formula & space group & system & experiment & functional & remark & result \\
\hline
RhTeBr & C2/m & sheet, 2 layers & - & rVV10 & - & direction-averaged hole mass m$_h$ (harmonic mean) 1.270 mₑ \\
MgHfPt2Bi2 & Fdd2 & neutral Mg-on-Pt antisite, 24-atom cell, from the pure elements & - & optPBE-vdW & doubtful: it includes the strain energy of another functional's geometry & formation enthalpy 3.42 eV \\
CrPdAs & Pnma & (001) surface, 7.5 Å film & - & MACE-MPA-0 (machine-learned potential) & - & surface formation energy 0.95 J/m2 \\
FeAlGe & P4/nmm & (001) surface, 16.4 Å film & - & rev-vdW-DF2 & - & calculated VBM–CBM gap 0.00 eV \\
Nb3MoCo4Si4 & Pm & - & - & hybrid DFT (HSE06) & - & E$_{form}$ -0.54 eV atom⁻¹ \\
InSeS & P2$_1$/c, monoclinic & neutral V$_{\mathrm{Se}}$ center, supercell of 24 atoms & - & HISS & - & calculated largest energy gap near the Fermi level 2.120 eV; calculated occupied-unoccupied gap 2.120 eV \\
monoclinic Gd$_2$O$_3$ & - & La$_{\mathrm{Gd}}$ center (site 2 of 3), substituted fraction x = 1/12 & Gd2O3 (C2/m): optical gap = 5.1 eV (roughly, at an unstated temperature, by electron energy-loss spectroscopy, on a thinned polycrystal) & DFT (PBEsol) & - & calculated largest energy gap near the Fermi level 2.908 eV; calculated occupied-unoccupied gap 2.908 eV \\
Mg$_9$LaSc$_2$ & C2/m, monoclinic & neutral V$_{\mathrm{Mg}}$ center (10-fold site), supercell of 36 atoms & - & DFT (PBEsol) & - & DOS within ~0.4 eV of E$_F$ 0.951 states/eV per atom \\
MgCdSSe & Pmn21 & (100) surface, 6.2 Å film & - & BLYP & - & calculated VBM–CBM gap 2.24 eV \\
WSSe & P$\bar{6}$m2, hexagonal & Nb$_{\mathrm{W}}$ center (next to 6 S), substituted fraction x = 1/8 & - & rev-vdW-DF2 & - & substitutional energy -1.06 eV \\
ordered Mg$_{0.5}$Hg$_{0.5}$Te & Pmn2$_1$, orthorhombic & Cd$_{\mathrm{Hg}}$ center, substituted fraction x = 1/8 & - & DD-RSH-CAM & - & calculated largest energy gap near the Fermi level 1.635 eV; calculated occupied-unoccupied gap 1.635 eV \\
Ag3Cu & R-3m & - & - & EAM (force field) & - & bulk modulus B$_0$ 115 GPa \\
Ba$_3$ZnN$_2$O(110) surface & P4/mmm, tetragonal & 11.5 Å slab & - & HISS & - & calculated VBM–CBM gap 1.65 eV \\
Hf$_3$ZrS$_6$Se$_2$ & P3m1, trigonal & neutral Zr$_{\mathrm{Hf}}$ center (site 3 of 3), 36-atom cell, chemical potentials of the pure elements & - & HSE06+D3(BJ) & doubtful: it includes the strain energy of another functional's geometry & formation enthalpy 0.04 eV \\
FeSO4 & Pnma & - & FeSO4 (CrVO4 type, Cmcm): ordered moment = 4.1 μB (for Fe) & hybrid DFT (HSE06) & - & calculated largest energy gap near the Fermi level 4.009 eV; calculated occupied-unoccupied gap 4.009 eV; largest single-site spin moment (m$_{max}$) 3.570 μ_B \\
ordered Mg$_{0.5}$Hg$_{0.5}$S & I$\bar{4}$2d, tetragonal & Br$_{\mathrm{S}}$ center, substituted fraction x = 1/16 & - & MACE-MPA-0+D3(BJ) (machine-learned potential) & - & substitutional energy -0.37 eV \\
TiVO4 & Pmma & (110) surface, 4.0 Å film & - & WC & - & net magnetization 0.08 Bohr magnetons per atom \\
Ni2Si2Sm & I4/mmm & - & - & N12 & - & DOS within ~0.2 eV of E$_F$ 1.871 states/eV per atom; spin polarization near the Fermi level 59.00 %; largest single-site spin moment (m$_{max}$) 5.346 μ_B \\
Au$_5$Ag$_2$In$_3$(001) surface & C2/c, monoclinic & 5.2 Å slab & - & DFT (PBEsol) & doubtful & DOS within ~0.2 eV of E$_F$ 0.425 states/eV per atom \\
KNaTl$_2$Cl$_8$ & I$\bar{4}$, tetragonal & - & - & DFT (PBEsol) & - & volume 28.1 Å³ per atom \\
Ni$_3$S$_2$ & R32, rhombohedral & - & formation enthalpy = -200 kJ/mol (298 K, thermochemical tables) & DFT (r2SCAN) & - & E$_{form}$ -0.45 eV atom⁻¹ \\
Ba$_2$CuO$_4$(001) surface & I4/mmm, tetragonal & 12.8 Å slab & - & mBEEF & - & calculated VBM–CBM gap 0.00 eV \\
beta-MoGe$_2$ & I4/mmm, tetragonal & Nb$_{\mathrm{Mo}}$ center, substituted fraction x = 1/9 & - & r²SCAN+rVV10 & - & DOS within ~0.4 eV of E$_F$ 0.249 states/eV per atom \\
Fe$_4$Pt$_3$Pd & P$\bar{1}$, triclinic & - & - & DFT (PBEsol) & - & DOS within ~0.4 eV of E$_F$ 0.765 states/eV per atom; spin polarization near the Fermi level -33.83 %; largest single-site spin moment (m$_{max}$) 2.935 μ_B \\
PtBiSe(001) surface & P2$_1$3, cubic & 6.4 Å slab & - & DFT (PBEsol) & - & E$_{vac}$ − E$_{VBM}$ 4.53 eV \\
Ge$_2$Si$_7$C(11$\bar{2}$0) surface & R3m, rhombohedral & 5.6 Å slab & - & hybrid DFT (HSE06) & - & vacuum work function 5.12 eV \\
CaF2-type UN$_2$ & - & O$_{\mathrm{N}}$ center, substituted fraction x = 1/32 & - & DFT (PBEsol) & doubtful & net magnetic moment of the simulation cell (spin only) 0.178 μ_B; largest single-site spin moment (m$_{max}$) 0.010 μ_B \\
AuCu$_2$Zn & I4/mmm, tetragonal & In$_{\mathrm{Au}}$ center, substituted fraction x = 1/8 & - & HSE12s & - & DOS within ~0.4 eV of E$_F$ 0.242 states/eV per atom \\
InGeTe$_3$ & R$\bar{3}$, rhombohedral & ultrathin sheet, 1-layer slab & - & r²SCAN+D3(BJ) & - & cleavage energy E$_{cl}$ 0.28 J/m2 \\
WO$_3$ & P$\bar{4}$2$_1$m, tetragonal & Au$_{\mathrm{W}}$ center, substituted fraction x = 1/8 & - & r²SCAN+rVV10 & doubtful & net magnetic moment of the simulation cell (spin only) 1 μ_B \\
tetragonal BaTiO$_3$ & P4mm, tetragonal & Sr$_{\mathrm{Ba}}$ center, 12.5% Sr-doped & - & hybrid DFT (HSE06) & - & a-axis lattice constant 3.943 Å; unit-cell edge length c 4.105 Å; ⟨d$_{NN}$⟩ (dopant site, 12-fold coordination) 2.801 Å; ΔV$_{atom}$/V$_{atom}$ -1.032 % \\
Pd$_3$ZnIn$_2$(101) surface & P4/mmm, tetragonal & 9.0 Å slab & - & DFT (PBEsol) & - & surface formation energy 1.46 J/m2 \\